Computed values

CuPt-ordered In0.5Ga0.5P(11-20) slab, film thickness 4.1 Å / HSE06@PBE / conduction band minimum below the vacuum level: 3.4 eV
Nb2O5 (P2_1/m) / HSE06@PBE / calculated lowest direct band-gap energy E_dir: 4.819 eV; vs measured: Nb2O5 (orthorhombic, Pbam): band gap = 3.5 eV
2H-WS2, N_{S}, +2% (0001) epitaxial strain, dopant fraction 1/16 / LDA (remark: doubtful: it includes the strain energy of another functional's geometry) / substitutional energy: 1.4 eV
Mo4S3Se4Te (Pm), neutral v_{Se} (site 1 of 4), supercell size: 24 atoms / r2SCAN+D3(BJ) / mean outward displacement of first-shell atoms from the defect site: -0.042 Å / maximum host-atom displacement: 0.101 Å
In6SbAs2P3 (P31m), (10-10) surface, 13.0 Å film / PBE / E_surf: 0.4 J/m2
Mn2NiO3 (P-3m1), (10-10) surface, 5.3 Å film / PBEsol / electronic DOS in a window of about ±0.2 eV centered on the Fermi energy: 0.503 states/eV per atom / near-E_F spin polarization: 35.13 %
Ti5Si3 (P63/mcm), neutral Ti vacancy (15-fold site), 32-atom cell, Si-rich / PBEsol / E_form: 2.5 eV
Fe3Co2, (0001)-cut slab, thickness ≈ 8 Å, indexed as {111} in the underlying cubic cell, Ni substituted for the outermost Co / PBE / net spin moment: 2.1 μB/atom
ZnSiCS (R3m) / PBE+D3(BJ) / reciprocal of the direction-averaged inverse hole effective mass: 0.494 m_e
Sc3AlN4 (R-3m), Ti substituting for Sc (site 1 of 2), 1 in 12 / LDA (remark: doubtful: it includes the strain energy of another functional's geometry) / substitutional energy: 0.1 eV
PtS2 (P-3m1), sheet, 2 layers / PBE+D3(BJ) / mean nearest-neighbour (NN) spacing: 2.388 Å / thickness t measured between outermost atomic centres: 7.259 Å / average interlayer distance d: 4.797 Å
TiOBr (Pmmn) / r2SCAN+rVV10 / a: 3.363 Å / unit cell dimension b: 4.005 Å / c-axis length: 7.962 Å / calculated density: 4.453 g cm⁻³ / mean nearest-neighbour (NN) spacing: 2.193 Å / average interlayer distance d: 7.962 Å; vs measured: a = 3.485 Å (short in-plane axis, on the paper's own axes), density = 4.22 g/cm³ (293 K, pycnometry)
Pb3SnO4 (Pm), 2D sheet, 2 monolayers / vdW-DF-C09 / calculated lowest direct band-gap energy E_dir: 1.687 eV
ordered Hf2Al0.75Ga0.25 (P422) / SevenNet-l3i5 (machine-learned potential) / modulus of rigidity (Hill average): 34.47 GPa / polycrystalline Young's modulus (Hill): 93.86 GPa / ω_max(Γ) of the simulation cell: 391.3 cm⁻¹ / enthalpy of mixing ΔH_mix from the I4/mcm end members Hf2Ga and Hf2Al: -6.526 meV/atom / polycrystalline Poisson's ratio ν (Hill average): 0.361 / longitudinal wave velocity of the polycrystalline aggregate: 3.836 km/s
Co2PtPdSi4 (Pm), Au_{Co} (next to 2 Co, 2 Pt and 6 Si), 1-in-8 replacement / PBEsol / electronic DOS in a window of about ±0.4 eV centered on the Fermi energy: 0.269 states/eV per atom
ordered Mo0.5W0.5O3 (P4mm) / PBE / calculated density: 5.403 g cm⁻³ / mean nearest-neighbour (NN) spacing: 1.822 Å / a: 5.331 Å / mean separation ⟨d⟩ between tungsten and its 5 closest neighbors: 1.883 Å / mean separation ⟨d⟩ between molybdenum and its 5 closest neighbors: 1.867 Å
SrSnP (P4/nmm), neutral v_{Sr}, supercell size: 24 atoms / BLYP (remark: doubtful: the average over energy may be far from the value at the Fermi level itself, and can even change the other way) / electronic DOS in a window of about ±0.4 eV centered on the Fermi energy: 0.326 states/eV per atom
Co2SbAsS2(001) slab (P2_1), film thickness 5.7 Å / PBE / conduction band minimum below the vacuum level: 4.4 eV
In3AsP2 (Cc) / PET-OMat-S (machine-learned potential) / polycrystalline transverse sound velocity: 2.477 km/s / Debye temperature (elastic): 271.9 K
rock-salt HfC (Fm-3m), (001) surface, 16.1 Å film / LDA / electronic DOS in a window of about ±0.2 eV centered on the Fermi energy: 0.133 states/eV per atom
1T-RhTe2 (P-3m1), (10-10) surface, 10.2 Å film / PBEsol (remark: doubtful) / electronic DOS in a window of about ±0.2 eV centered on the Fermi energy: 0.474 states/eV per atom
LiMgN(001) slab (Pnma), film thickness 10.0 Å / PBE / conduction band minimum below the vacuum level: 2.5 eV
CoNiAl2(110) slab (P4/mmm), film thickness 8.0 Å / SevenNet-l3i5 (machine-learned potential) / E_surf: 1.6 J/m2
Sc2Sb2SeTe5 (Cm), 2D sheet, 2 monolayers / MACE-MPA-0+D3(BJ) (machine-learned potential) / energy of cleavage: 0.5 J/m2
V2TaNbS8 (Immm) / r2SCAN (remark: doubtful: it includes the strain energy of another functional's geometry) / formation energy: -0.9 eV atom⁻¹
ScInN2 (C2/m) / PBEsol / minimum optical phonon frequency ω_min at the Γ point (imaginary modes negative): 124.6 cm⁻¹
Zr4Ti2NbMoSi8 (Cm) / PBE / electronic DOS in a window of about ±0.4 eV centered on the Fermi energy: 0.487 states/eV per atom / enthalpy of mixing ΔH_mix from the Pm end members Zr2TiMoSi4 and Zr2TiNbSi4: 0.843 meV/atom
InGa5P3As3(10-10) slab (P31m), film thickness 18.1 Å / PBE / conduction band minimum below the vacuum level: 4.0 eV
Sn2GeSiO8 (P2), In_{Ge}, 1-in-4 replacement / PBEsol / a: 4.536 Å / unit cell dimension b: 5.508 Å / c-axis length: 4.970 Å / avg. dopant–NN distance (6 neighbors): 2.093 Å / volumetric strain based on volume per atom: 2.414 %
CaPd2Ge2 (I4/mmm), Bi_{Ge}, at a (001) biaxial strain of -1.5% (ordered structure's axes), site fraction 1/10 / r2SCAN / electronic DOS in a window of about ±0.4 eV centered on the Fermi energy: 0.481 states/eV per atom
Bi3SbTe6, neutral Sb_{Bi} (site 1 of 3) in a sheet, supercell size: 20 atoms / PBEsol+D3 / conduction band minimum below the vacuum level: 4.6 eV
ordered Sc0.8In0.2N(010) slab (Immm), film thickness 9.0 Å / SevenNet-l3i5 (machine-learned potential) / E_surf: 1.0 J/m2